DFT results

We ran vdW-DF-cx on monoclinic zinc diarsenide and found that its V/N is 23.1 Å³ per atom. Measurements on ZnAs2 (P21/c) find a volume of 23.29 Å³/atom (diffraction).